{"formula": "rhombohedral PbLa2MgO6", "sg": "R-3, no. 148", "xc": "MACE-MPA-0 (machine-learned potential)", "elastic constant C11 [GPa]": 162.4, "elastic constant C12 [GPa]": 185.3, "elastic constant C13 [GPa]": 65.95, "elastic constant C33 [GPa]": 174.5, "elastic constant C44 [GPa]": 2.03}
{"formula": "tetragonal Hg3SnSe4", "sg": "I-42m, no. 121", "xc": "MACE-MPA-0 (machine-learned potential)", "volume [Å³/atom]": 33.3}
{"formula": "hexagonal ZrMgSe2", "sg": "P63/mmc, no. 194", "xc": "SCAN", "remark": "doubtful", "hole mass (harmonic mean over directions) [m_e]": 0.373}
{"formula": "cubic GaPd2Mg", "sg": "Fm-3m, no. 225", "xc": "RPA@r2SCAN", "formation energy [eV/atom]": -0.74}
{"formula": "monoclinic Al2Ti6PN", "sg": "C2/m, no. 12", "xc": "r2SCAN", "formation energy [eV/atom]": -0.86}
{"formula": "L12 Ni3Sn", "sg": "Pm-3m", "case": "-1.2% uniaxial strain along [001]", "xc": "PBEsol", "volume [Å³/atom]": 12.4, "expt.": "unstrained Ni3Sn (Pm-3m): volume 13.03 Å³/atom (diffraction)"}
{"formula": "Zr2Zn3Al3", "sg": "Pmmm", "case": "-0.75% biaxial strain in the (100) plane", "xc": "r2SCAN", "lattice constant a [Å]": 4.068, "lattice constant b [Å]": 4.046, "lattice constant c [Å]": 7.984, "density [g/cm³]": 5.806, "mean distance to the nearest neighbour [Å]": 2.835, "shortest distance from Zn to its first shell of neighbours [Å]": 2.831}
{"formula": "CdHg3PbSe5", "sg": "Imm2", "xc": "r2SCAN", "formation energy [eV/atom]": -0.36}
{"formula": "hexagonal BaKAs", "sg": "P-62m, no. 189", "xc": "HSE06", "volume [Å³/atom]": 35.1}
{"formula": "monoclinic SnGeS2Se2", "sg": "Cm, no. 8", "xc": "rev-vdW-DF2", "formation energy [eV/atom]": -0.29}
{"formula": "trigonal Nb5Zr4", "sg": "P-3m1, no. 164", "xc": "r2SCAN+SOC", "volume [Å³/atom]": 20.1}
{"formula": "trigonal ordered Sb2Se0.5S0.5", "sg": "P-3m1, no. 164", "xc": "r2SCAN", "density of states within about 0.4 eV of the Fermi level [states/eV per atom]": 0.467}
{"formula": "cubic Ga3Y", "sg": "Pm-3m, no. 221", "case": "-3% biaxial strain in the (001) plane", "xc": "r2SCAN", "remark": "doubtful", "lowest optical phonon at the zone centre (negative if imaginary) [cm⁻¹]": 88.07}
{"formula": "rhombohedral In3Pd4Hf", "sg": "R-3m, no. 166", "xc": "PBEsol", "density of states within about 0.2 eV of the Fermi level [states/eV per atom]": 0.474}
{"formula": "monoclinic Ni3Pd3FeMn", "sg": "C2/m, no. 12", "xc": "PBEsol", "theoretical band gap [eV]": 0.00}
{"formula": "hexagonal Zr2SiC", "sg": "P63/mmc, no. 194", "case": "-0.5% biaxial strain in the (0001) plane", "xc": "AM05", "density of states within about 0.2 eV of the Fermi level [states/eV per atom]": 0.348}
{"formula": "hexagonal MoCoAs2", "sg": "P63/mmc, no. 194", "xc": "HSE06", "elastic constant C33 [GPa]": 336.1, "elastic constant C44 [GPa]": 155.6, "Poisson's ratio (Hill average)": 0.267, "longitudinal speed of sound in a polycrystal [km/s]": 6.234, "transverse speed of sound in a polycrystal [km/s]": 3.515, "elastic Debye temperature [K]": 477.4}
{"formula": "orthorhombic BiCa2NaO5", "sg": "Immm, no. 71", "xc": "HSE06", "volume [Å³/atom]": 15.0}
{"formula": "orthorhombic Ni7PdPtMn3", "sg": "Pmmm, no. 47", "case": "at 6 GPa", "xc": "PBEsol+DMFT", "largest lasting moment of a d shell in the paramagnet [μB]": 3.507, "largest instantaneous moment of a d shell [μB]": 3.678}
{"formula": "Al3S2", "sg": "R-3m", "case": "on the lattice of Al3Se2", "xc": "MACE-MPA-0 (machine-learned potential)", "elastic constant C11 [GPa]": 53.71, "elastic constant C12 [GPa]": 22.92, "elastic constant C13 [GPa]": 30.98, "elastic constant C33 [GPa]": 32.61, "elastic constant C44 [GPa]": 3.99}
{"formula": "NbAu2Co", "sg": "P4/mmm", "xc": "LDA", "remark": "doubtful", "volume [Å³/atom]": 15.2}
{"formula": "cubic RhMnTiGe", "sg": "F-43m, no. 216", "xc": "r2SCAN", "mean electron effective mass [m_e]": 3.03}
{"formula": "monoclinic Pb2SrBaTe4", "sg": "P2/m, no. 10", "xc": "RS-DDH", "theoretical smallest direct gap [eV]": 2.064}
{"formula": "tetragonal AlCu3Ag4", "sg": "I4/mmm, no. 139", "xc": "r2SCAN", "bulk modulus [GPa]": 124}
{"formula": "orthorhombic Sn4AuK3", "sg": "Pmmn, no. 59", "case": "at 3 GPa", "xc": "HSE06", "theoretical smallest direct gap [eV]": 0.719}
{"formula": "Ge9Sn", "sg": "I-4", "xc": "LAK", "remark": "doubtful: it includes the strain energy of another functional's geometry", "formation energy [eV/atom]": 0.04}
{"formula": "CdSn5O6", "case": "sheet, -1.6% biaxial strain in its plane", "xc": "WC", "theoretical band gap [eV]": 1.39}
{"formula": "B2 MnNi", "case": "+2% uniaxial strain along [001]", "xc": "PBEsol", "volume [Å³/atom]": 11.8, "expt.": "unstrained MnNi (Pm-3m): volume 13.23 Å³/atom (diffraction)"}
{"formula": "rhombohedral Pb2RuCaO6", "sg": "R-3, no. 148", "case": "+4.5% uniaxial strain along [1-100]", "xc": "PBEsol", "volume [Å³/atom]": 13.7}
{"formula": "triclinic VTaSe5", "sg": "P-1, no. 2", "xc": "PET-OMAD-S (machine-learned potential)", "bulk modulus [GPa]": 58}
{"formula": "orthorhombic AgC6F5", "sg": "Cmcm, no. 63", "case": "+1.12% shear strain between [001] and [100]", "xc": "HSE06+D3", "theoretical smallest direct gap [eV]": 4.687, "hole mass (harmonic mean over directions) [m_e]": 1.025, "energy relative to the unstrained cell [meV/atom]": 0.056, "shear stress [GPa]": 0.038}
{"formula": "Pd2NiPtGe2", "sg": "P-4m2", "xc": "r2SCAN", "volume [Å³/atom]": 14.7}